Calculated properties

tetragonal strontium orthosilicate (Sr₂SiO₄) (I4/mmm) by PBEsol -> directionally averaged long-wavelength refractive index 1.962, birefringence (n_e − n_o) -0.011 [experimental value: Sr2SiO4 (phase not stated): refractive index 1.752 (at 656.3 nm, greatest principal value)]
trigonal GeSn₂S₂Se₄ (P3m1), using the NbSn₂S₂Se₄ cell parameters by HSE06 -> theoretical energy band gap 0.62 eV
tetragonal scandium titanium aluminum nitride Sc₂TiAlN (P4/mmm) by r2SCAN -> c-axis resistivity–mean free path product 12.82 10⁻¹⁶ Ω m²
tetragonal Ca₅Se₄Te (I4/m) by WC -> average volume per atom 26.6 Å³/atom
Heusler TiCo₂Al, biaxial ε_∥ = +2.4%, (001) plane by SevenNet-0 (machine-learned potential) -> minimum optical phonon frequency ω_min at the Γ point (imaginary modes negative) 105.2 cm⁻¹
orthorhombic Zr₂Ta₂SiGe (Cmcm) by GAM -> average volume per atom 18.0 Å³/atom
CaFe2As2 (P-3m1) by PBEsol (remark: not the ground state) -> formation energy -0.44 eV/atom
KYSSe (R3m) by PET-OMAD-S+D3(BJ) (machine-learned potential) -> elastic modulus C44 34.36 GPa, Poisson's ratio (Voigt–Reuss–Hill average) 0.234, polycrystalline longitudinal sound velocity 4.717 km s⁻¹, transverse sound velocity v_t of the polycrystalline aggregate 2.780 km s⁻¹, Θ_D (elastic) 312.4 K
CdO (Fm-3m), -1.5% biaxial strain in the (110) plane by PET-OMAD-S (machine-learned potential) -> average volume per atom 12.8 Å³/atom [experimental value: unstrained CdO (Fm-3m): volume 12.94 Å³/atom (diffraction)]
AgAl2B6 (P6/mmm) by HSE12s+SOC -> average volume per atom 9.1 Å³/atom
monoclinic MgBePN₃ (Cm) by r2SCAN -> bulk modulus B 180 GPa
tetragonal intermetallic Zr₄PtCu (I422) by rev-vdW-DF2 -> theoretical energy band gap 0.00 eV